Computed values

## Ca3Bi2Te6 (R-3m)
vdW-DF-cx results
mean atomic volume: 33 Å3/atom

## Ca2CuGa (P21/m)
r²SCAN+rVV10 results
bulk elastic modulus: 41 GPa

## AgIn7Te4Se16 (I-4)
r²SCAN+rVV10 results
mean atomic volume: 28 Å3/atom

## K2MgSnTe4 (I-42m)
r²SCAN+rVV10 results
mean atomic volume: 34 Å3/atom

## ZnCN2 (I-42d)
HSE06 results
calculated band-gap energy: 4.8 eV
observed: band gap 4.32 eV (indirect gap)

## Ni12Pt2Si7 (P-6)
r2SCAN results
mean atomic volume: 12 Å3/atom

## KPt6TlB2 (P6/mmm), (10-11) face
r²SCAN+rVV10 results
work function Φ: 3.3 eV

## Sr24Hf5TiO36 (P-3)
r2SCAN results
mean atomic volume: 16 Å3/atom

## CaLa2PtO6 (P21/c)
HSE06 results
calculated band-gap energy: 4.1 eV

## xenotime YPO4 (I41/amd)
r2SCAN results
depth of the hole polaron level: 1.70 eV
self-trapping energy of the hole polaron: 0.526 eV

## Mn3Si (I4/mmm)
r2SCAN results
elongation of the Wulff shape: 1
Wulff shape flatness: 1.02
weighted surface energy of the Wulff shape: 1.938 J/m^2
E_f of a 5 nm nanoparticle: -0.096 eV atom⁻¹
ECS sphericity: 0.93

## LaPdSb2 (P4/nmm)
r2SCAN results
E_form: -1.0 eV atom⁻¹

## BaY2Te4 (Pnma), point defect V_Te^{×}, Te-rich conditions
r²SCAN+rVV10 results
E_form: 4.0 eV

## NbHTe2 (P63/mmc)
r²SCAN+rVV10 results
weighted surface energy of the Wulff shape: 0.40 J/m^2
largest {hkl} Wulff area fraction: 72 %
Wulff shape flatness: 6.35
elongation of the Wulff shape: 1
ECS sphericity: 0.57
E_f of a 5 nm nanoparticle: -0.440 eV atom⁻¹

## Ca3PbFe12Ti16O48 (R3)
r²SCAN+U results
highest magnetic moment on any atom: 3.44 μB
Js: 0.67 T
energetic preference for ferromagnetism over the lowest-lying alternative ordering: 1 meV per magnetic atom

## WC-type MoP
r2SCAN results
E_form: -0.7 eV atom⁻¹